{"formula": "V2MoO8", "sg": "Cmm2", "case": "ε_[100] = -1.5%, uniaxial", "xc": "GGA-PBEsol", "calculated energy gap [eV]": 0.88}
{"formula": "UPtGa", "sg": "P-62m", "xc": "GAM", "net magnetization [Bohr magnetons per atom]": 0.93, "observed": "saturation moment per atom 0.4 μB (Fe2P type, polycrystal, 4.2 K, spontaneous moment)"}
{"formula": "Sr5Pd", "sg": "P4/mmm", "xc": "r2SCAN meta-GGA", "near-Fermi-level density of states (DOS, window half-width ≈ 0.2 eV) [states/eV per atom]": 0.881}
{"formula": "C2H12F6N6Ti", "sg": "C2/m", "case": "+1.2% biaxial strain in the (001) plane", "xc": "rVV10", "average volume per atom [Å3/atom]": 9.7}
{"formula": "Zr4V5", "sg": "I4/mmm", "case": "spin-unpolarized", "xc": "HSE06 hybrid DFT", "calculated energy gap [eV]": 0.00}
{"formula": "ULa2O6", "sg": "P-3m1", "xc": "MS0", "electron effective mass m* [m_0]": 4.42}
{"formula": "AgCuCoSn", "sg": "Pmmm", "xc": "HSE06 hybrid DFT", "min. optical phonon freq. at Γ (imag. as negative) [cm-1]": 73.85}
{"formula": "Mn3Sn", "sg": "Pm-3n", "xc": "GGA-PBEsol", "remark": "not the ground state", "average volume per atom [Å3/atom]": 13.1, "observed": "Mn3Sn (P63/mmc): volume 15.77 Å³/atom (diffraction)"}
{"formula": "Mn6C2O", "sg": "P-421m", "xc": "GGA-PBEsol", "formation energy from the elements [eV per atom]": -0.20}
{"formula": "Mg2CuAlSe4", "sg": "I-42m", "xc": "r2SCAN meta-GGA", "compression modulus [GPa]": 59}
{"formula": "Mo2Co", "sg": "I4/mcm", "xc": "PET-OMat-S (machine-learned potential)", "min. optical phonon freq. at Γ (imag. as negative) [cm-1]": 151.8}
{"formula": "MoCo2Ti", "sg": "I4/mmm", "xc": "GGA-PBEsol", "near-Fermi-level density of states (DOS, window half-width ≈ 0.2 eV) [states/eV per atom]": 1.118, "mean Fermi speed [10⁵ m/s]": 3.360}